1. (001)-oriented AlN surface in Fm-3m, No. 225, 12.2 Å slab: GGA-PBEsol surface formation energy 1.55 J m⁻²
2. (11-20)-oriented HfMoN2 surface in P-6m2, No. 187, 8.9 Å slab: GGA-PBEsol electronic density of states near the Fermi level (within about 0.2 eV) 0.616 states/eV per atom
3. rock salt LiH: GGA-PBEsol hole effective mass (harmonic mean over directions) 0.378 m₀, maximum phonon frequency at Γ (simulation cell) 1030 cm^-1
4. θ-TaN in P-6m2, (11-20) surface, 10.2 Å film: r²SCAN electronic density of states near the Fermi level (within about 0.2 eV) 0.401 states/eV per atom
5. Pd in Fm-3m: GGA-PBE volume per atom 15.3 Å³/atom [experiment: volume 14.71 Å³/atom (diffraction)]
6. Pd4TeS7 in R3, No. 146: GGA-PBEsol electronic density of states near the Fermi level (within about 0.4 eV) 0.547 states/eV per atom
7. TaMo3S8 in P-6m2, No. 187, N incorporated on the S sublattice (site 1 of 4), doped with 12.5% nitrogen: GGA-PBEsol electronic density of states near the Fermi level (within about 0.4 eV) 0.063 states/eV per atom
8. W2MoS5Te in Cm, No. 8, two-dimensional structure, layer count 1: PBE+D3(BJ) ΔE_f -0.70 eV/atom
9. K2SnO3 in Pnma, No. 62, neutral vacancy on the K sublattice, 24-atom supercell: GGA-PBEsol mean outward relaxation of the nearest neighbours around the defect 0.143 Å, maximum atomic displacement in the host lattice 0.297 Å
10. In2Ga2Se3Te in Pm, No. 6, two-dimensional structure, layer count 1: HSE06@PBE (remark: doubtful) EA 3.87 eV
11. AlGaPAs in I212121, No. 24: GGA-PBE mean Ga–neighbor distance (4 nearest neighbors) 2.439 Å
12. I-AuBr: GW (G₀W₀@PBEsol) calculated band gap E_g 2.40 eV
13. Ti in Cmcm, No. 63: GGA-PBE a 2.933 Å, b lattice parameter 5.081 Å, cell length c 4.642 Å, volumetric mass density 4.596 g cm⁻³, mean distance to the closest neighbouring atom 2.873 Å, mean Ti–neighbor distance (12 nearest neighbors) 2.903 Å [experiment: Ti (α (hcp), P63/mmc): density 4.54 g/cm³ (293 K)]
14. orthorhombic BaTiO3, neutral vacancy on the Ti sublattice, relative to the pure elements, supercell of 30 atoms: MACE-MPA-0 (machine-learned potential) E_form 13.47 eV
15. (11-20)-oriented wurtzite CdTe surface, 11.5 Å slab: GGA-PBEsol mean distance to the closest neighbouring atom 2.777 Å, film thickness (nucleus to nucleus) 9.560 Å, closest atom–atom distance 2.743 Å
16. (001)-oriented Al2Cu surface in Immm, No. 71, 12.4 Å slab: GGA-PBEsol electronic density of states near the Fermi level (within about 0.2 eV) 0.318 states/eV per atom
17. Li2TaNbO6 in R-3, No. 148: GGA-PBE lowest Γ-point phonon frequency excluding acoustic modes (imaginary reported as negative) -111.0 cm^-1, mean clamped-ion dielectric constant 5.879, mean long-wavelength refractive index 2.425, birefringence (n_e − n_o) 0.111
18. SrMg2Sb2 in P-3m1, No. 164, neutral Sr antisite on the Mg site, relative to the pure elements, supercell of 30 atoms: GGA-PBE (remark: doubtful) E_form -0.02 eV
19. (010)-oriented GeSiO4 surface in Pc, No. 7, 5.1 Å slab: GGA-PBEsol VBM depth below vacuum 8.29 eV
20. (100)-oriented MnP-type PdSi surface, 11.1 Å slab: LDA workfunction 4.98 eV
21. (100)-oriented IrCoNiSi6 surface in I4mm, No. 107, 7.7 Å slab: GGA-PBEsol mean distance to the closest neighbouring atom 2.307 Å, film thickness (nucleus to nucleus) 6.037 Å, closest atom–atom distance 2.248 Å
22. (001)-oriented EuTe surface in Fm-3m, No. 225, 9.6 Å slab: GGA-PBEsol net magnetic moment μ 3.49 μB per atom
23. Ta2NbN3 in P3, No. 143, W incorporated on the Nb sublattice (3-fold site), 1 in every 6 substituted: PET-OMat-S (machine-learned potential) substitutional energy 1.12 eV
24. ScTe2Sb3Se in R3m, No. 160: GGA-PBE (remark: doubtful) electronic density of states near the Fermi level (within about 0.2 eV) 0.172 states/eV per atom
25. (010)-oriented HfSnO4 surface in Cmmm, No. 65, 10.4 Å slab: HSE VBM depth below vacuum 8.14 eV
26. (010)-oriented Ta2O5 surface in Cmmm, No. 65, 19.7 Å slab: PBE+rVV10L EA 4.67 eV [experiment: Ta2O5 (phase not stated): electron affinity 3.2 eV]
27. zincite (ZnO), (10-10) face, 11.4 Å slab: r²SCAN calculated E_g^dir 1.287 eV [experiment: bulk ZnO (wurtzite, P63mc): band gap 3.37 eV]
28. Ag2InSn, (010) thin film, slab thickness of about 10 Å, surface indexed in the ordered cell: GGA-PBEsol electronic density of states near the Fermi level (within about 0.2 eV) 0.388 states/eV per atom
29. Ga2SeS in P-6m2, Br substituting for S, 25% Br: rev-vdW-DF2 mean distance between the dopant and its 3 nearest neighbours 2.766 Å, per-atom volume change ΔV/V_0 1.748 %
30. Hf3Zr3Pd2Si8 in Pm: GGA-PBE electronic density of states near the Fermi level (within about 0.4 eV) 0.404 states/eV per atom
31. LiCaCu4 in Cmmm, under +0.5% of biaxial strain in the (100) plane ({11-20} on the underlying hexagonal axes): GGA-PBEsol electronic density of states near the Fermi level (within about 0.4 eV) 0.393 states/eV per atom
32. (100)-oriented BaSrBi surface in Imm2, No. 44, 5.1 Å slab: PBE+D3 VBM depth below vacuum 0.60 eV